Simulation summary

We ran DFT (PBEsol) on the Ni-Ag-Sn compound Ni$_{3}$Ag$_{3}$Sn$_{2}$ (Pmm2) and found that its mean atomic volume is 15 A^3/atom.

When Zn2SmNd (Fm-3m) is calculated with DFT (PBEsol), the mean atomic volume is 24 A^3/atom.

We ran r2SCAN meta-GGA on Hg$_{2}$ZnTe$_{3}$ (mercury zinc telluride) (C2) (+2% (100) biaxial strain) and found that its mean atomic volume is 32 A^3/atom.

We ran MACE-MPA-0 (machine-learned potential) on the Co-Ag-Cu-In compound Co$_{3}$AgCuIn (P3m1) and found that its mean atomic volume is 14 A^3/atom.

When L12 PdNi$_{3}$ is calculated with PET-OMat-S (machine-learned potential), the mean atomic volume is 12 A^3/atom.

When SnGe$_{3}$Si$_{2}$N$_{8}$ (Pm) (+1% (001) biaxial strain) is calculated with PET-OMat-S (machine-learned potential), the mean atomic volume is 13 A^3/atom.

When Be$_{3}$ZnS$_{2}$Se$_{2}$ (I4/mmm) is calculated with DFT (PBE), the mean atomic volume is 15 A^3/atom.

When AgBiO$_{2}$ (silver bismuth oxide) (R$\bar{3}$m) is calculated with vdW-DF-cx, the mean atomic volume is 19 A^3/atom.

We ran DFT (PBEsol) on Ti$_{4}$CN$_{3}$ (Pmmm) (+1.5% (001) biaxial strain) and found that its mean atomic volume is 10 A^3/atom.

When PdNi$_{3}$Si$_{4}$ (palladium nickel silicide) (Pm) is calculated with DFT (PBE), the mean atomic volume is 13 A^3/atom.

When the Mn-Ga-Al compound Mn$_{5}$Ga$_{3}$Al$_{2}$ (C2/m) (spin-unpolarized) is calculated with DFT (PBE), the mean atomic volume is 12 A^3/atom.

We ran PET-OMAD-S+D3(BJ) (machine-learned potential) on KBaHfBiO$_{6}$ (F$\bar{4}$3m) (at 12 GPa) and found that its mean atomic volume is 13 A^3/atom.

When Cd$_{3}$ZnTe$_{4}$ (cadmium zinc telluride) (Cm) is calculated with MACE-MPA-0 (machine-learned potential), the mean atomic volume is 35 A^3/atom.

When AlBNP (Pmm2) is calculated with DFT (PBE), the mean atomic volume is 11 A^3/atom.

Measurements on unstrained BaMoP2O8 (C2/m) find a volume of 14.06 Å³/atom (diffraction). When BaMoP2O8 (C2/m) (-0.8% biaxial strain in the (001) plane) is calculated with DFT (PBEsol), the mean atomic volume is 14 A^3/atom.

When Mn$_{3}$PtAu$_{2}$Sb$_{3}$ (manganese platinum gold antimonide) (P3m1) is calculated with PET-OMat-S (machine-learned potential), the mean atomic volume is 22 A^3/atom.

When the Pt-Ag-Cu-Al compound PtAgCuAl (Pmmm) (+2.4% axial strain in the [001] direction) is calculated with EAM (force field) (remark: doubtful: it relaxed to a cell whose proportions differ from the given one's by over 8%), the mean atomic volume is 15 A^3/atom.

We ran PET-MAD-S 1.6 (machine-learned potential) on In$_{3}$Ga$_{2}$N$_{5}$ (indium gallium nitride) (C2/m) and found that its mean atomic volume is 11 A^3/atom.

Experiment gives unstrained Si3N4 (P63/m) a volume of 10.39 Å³/atom (200 K, diffraction). When willemite-II silicon nitride (+1.2% (111) biaxial strain) is calculated with GFN1-xTB (tight binding), the mean atomic volume is 11 A^3/atom.

We ran DFT (PBE) on B20 CoSi (P213) and found that its mean atomic volume is 11 A^3/atom.

We ran MACE-MPA-0 (machine-learned potential) on Ru2CoPdSi8 (R3m) and found that its mean atomic volume is 15 A^3/atom.

We ran DFT (PBE) on MgCd$_{7}$O$_{8}$ (magnesium cadmium oxide) (P3m1) and found that its mean atomic volume is 17 A^3/atom.

When BaHfO2S (P4/mmm) is calculated with SevenNet-0 (machine-learned potential), the mean atomic volume is 18 A^3/atom.

In experiments on AlN (P63mc), the volume is 10.43 Å³/atom (diffraction). When 3C-aluminum nitride is calculated with PET-OMAD-S+D3(BJ) (machine-learned potential), the mean atomic volume is 10 A^3/atom.

Experiment gives Ba2In2O5 (Ima2) a volume of 16.97 Å³/atom (diffraction). When barium indate (Ba$_{2}$In$_{2}$O$_{5}$) (Ima2) is calculated with DFT (PBEsol), the mean atomic volume is 17 A^3/atom.

We ran SevenNet-0 (machine-learned potential) on InGaSb2 (P3m1) and found that its mean atomic volume is 33 A^3/atom.

We ran DFT (PBEsol) on the Pd-Cd-Zn compound PdCd$_{2}$Zn (Pmm2) and found that its mean atomic volume is 17 A^3/atom.

We ran rev-vdW-DF2 on hexagonal GST and found that its mean atomic volume is 30 A^3/atom.

Measurements on Ti (P63/mmc) find a volume of 17.66 Å³/atom (diffraction). When α-titanium (P6$_{3}$/mmc) is calculated with SevenNet-l3i5 (machine-learned potential), the mean atomic volume is 17 A^3/atom.

When Mg$_{2}$ZnO$_{3}$ (magnesium zinc oxide) (P$\bar{3}$m1) (+1% (11$\bar{2}$0) biaxial strain) is calculated with PET-MAD-S 1.6 (machine-learned potential), the mean atomic volume is 10 A^3/atom.

When Nb4AsP3 (C2) is calculated with r2SCAN meta-GGA, the mean atomic volume is 16 A^3/atom.

When In4BP5 (Cm) (+1% biaxial strain in the (001) plane) is calculated with PET-OMAD-S (machine-learned potential), the mean atomic volume is 22 A^3/atom.